DFT results

With SCAN, we obtain for hexagonal MgScAu2Si2 in P-6m2, #187 a DOS near E_F (about ±0.2 eV) of 0.314 states/eV per atom. With PBEsol, we obtain for RbVBr6 in C2/m (on the lattice of RbVCl6) a DOS near E_F (about ±0.2 eV) of 0.243 states/eV per atom. Calculations on Zr3PdPtNiAl3 in P-6 with SCAN+rVV10 yield a DOS near E_F (about ±0.2 eV) of 0.354 states/eV per atom. With PBEsol, we obtain for tetragonal ZrAuSn2 in P4/mmm, #123 a DOS near E_F (about ±0.2 eV) of 0.494 states/eV per atom, a ⟨v_F⟩ of 5.538 10⁵ m/s, an elastic modulus C11 of 116.6 GPa, an elastic modulus C12 of 122.1 GPa, an elastic modulus C13 of 87.31 GPa and an elastic modulus C33 of 148.2 GPa. Calculations on Au2SnIn in Fm-3m with optB88-vdW yield a DOS near E_F (about ±0.2 eV) of 0.420 states/eV per atom and a ⟨v_F⟩ of 12.06 10⁵ m/s. Calculations on rhombohedral Ag3Si2 in R-3m, #166 with PBEsol yield a DOS near E_F (about ±0.2 eV) of 0.289 states/eV per atom. With PBEsol, we obtain for orthorhombic TiVSi2 in Pmn21, #31 a DOS near E_F (about ±0.2 eV) of 0.649 states/eV per atom, an isotropic shear modulus μ (Hill approximation) of 105.8 GPa, an E_VRH of 263.4 GPa, a Poisson's ratio ν_H in the Hill approximation of 0.244, a longitudinal acoustic velocity (polycrystalline average) of 8.148 km/s and a transverse elastic wave velocity in the polycrystal of 4.739 km/s. Calculations on cubic Ta in Im-3m, #229 (+1% uniaxial strain along [001]) with PBEsol yield a DOS near E_F (about ±0.2 eV) of 1.334 states/eV per atom, a ⟨v_F⟩ of 6.028 10⁵ m/s, a Drude plasma energy ħω_p averaged over directions of 9.065 eV, an ab-plane unscreened plasma frequency of 9.117 eV, a ħω_p,c of 8.959 eV and a direction-averaged ρλ of 4.144 10⁻¹⁶ Ω m². In experiments on unstrained Ta (Im-3m), the plasma energy is 6.2 eV and the plasma energy is 7.2 eV (295 K, Drude fit). Calculations on Sc6PtAl2 in P-62m with PBEsol yield a DOS near E_F (about ±0.2 eV) of 1.462 states/eV per atom, an isotropic shear modulus μ (Hill approximation) of 38.08 GPa, an E_VRH of 97.81 GPa, an elastic modulus C11 of 131.4 GPa, an elastic modulus C12 of 51.11 GPa and an elastic modulus C13 of 56.78 GPa. Calculations on Y3Ru2In in P4/mmm (+2% biaxial strain in the (110) plane, other dimensions held) with PBEsol yield a DOS near E_F (about ±0.2 eV) of 0.544 states/eV per atom, a ΔE vs. the undeformed cell of 9.867 meV per atom and a mean in-plane stress σ_∥ (positive = tensile) of 3.535 GPa. Calculations on tetragonal Fe2AlSi in P4/mmm, #123 (-1.2% biaxial strain in the (100) plane) with SCAN yield a DOS near E_F (about ±0.2 eV) of 0.756 states/eV per atom, a ⟨v_F⟩ of 2.980 10⁵ m/s, a ΔE vs. the undeformed cell of 5.552 meV per atom and a mean in-plane stress σ_∥ (positive = tensile) of -7.437 GPa. Calculations on monoclinic Ga2GeTe4 in C2/m, #12 with LDA yield a DOS near E_F (about ±0.2 eV) of 0.291 states/eV per atom.